Simulation summary

| Compound | Space group | Functional | Remark | Result | expt. |
|---|---|---|---|---|---|
| Gd4Ir7Si6 | Im-3m, No. 229 | PBE | - | max. atomic moment 6.92 Bohr magnetons; magnetization 0.00 T; unsigned degree of spin polarisation at EF 0.0 %; energetic preference for ferromagnetism over the lowest-lying alternative ordering -1 meV per magnetic atom | - |
| copper(II) hexafluorotitanate | P4/mmm, No. 123 | HSE06 | - | max. atomic moment 0.81 Bohr magnetons; magnetization 0.00 T | - |
| Fe9Si | Cmmm, No. 65 | PBE | - | max. atomic moment 2.39 Bohr magnetons; magnetization 1.89 T; unsigned degree of spin polarisation at EF 7 %; energetic preference for ferromagnetism over the lowest-lying alternative ordering 42 meV per magnetic atom | - |
| NaNi2S2 | I4/mmm, No. 139 | r²SCAN+rVV10 | - | max. atomic moment 1.01 Bohr magnetons; magnetization 0.00 T; unsigned degree of spin polarisation at EF 0.0 %; energetic preference for ferromagnetism over the lowest-lying alternative ordering -6 meV per magnetic atom | - |
| Cs2AgAuF6 | P4/mmm, No. 123 | r²SCAN+rVV10 | the magnetic order is undecided | max. atomic moment 0.46 Bohr magnetons; magnetization 0.00 T; unsigned degree of spin polarisation at EF 0.0 %; energetic preference for ferromagnetism over the lowest-lying alternative ordering -1.3 meV per magnetic atom | - |
| NaOsO3 | Pnma, No. 62 | r2SCAN | - | max. atomic moment 1.04 Bohr magnetons; magnetization 0.00 T; energetic preference for ferromagnetism over the lowest-lying alternative ordering -201 meV per magnetic atom | ordered moment 1 μB (for Os, by neutrons and x-rays) |
| V2As | Pmmn, No. 59 | r2SCAN | - | max. atomic moment 1.64 Bohr magnetons; magnetization 0.00 T; unsigned degree of spin polarisation at EF 0.0 %; energetic preference for ferromagnetism over the lowest-lying alternative ordering -37 meV per magnetic atom | - |
| CuMnWO6 | P-421m, No. 113 | r2SCAN | - | max. atomic moment 2.39 Bohr magnetons; magnetization 0.00 T | - |